vdW-DF run on WFeCo₂P₂ [Pmc2₁], ε_biax = -4.5% in the (001) plane finished: magnetic moment = 0.47 μB/atom
revTPSS run on FePd (iron palladium) [Pm-3m] (remark: not the ground state) finished: theoretical band gap = 0.00 eV
LDA run on PtIn₂ [I4/mcm] finished: volume = 19.7 Å³/atom [measured: PtIn2 (Fm-3m): volume = 21.48 Å³/atom (diffraction)]
r²SCAN run on SnBi₂Se₂Te₂, ultrathin sheet (remark: doubtful) finished: ionization potential = 4.77 eV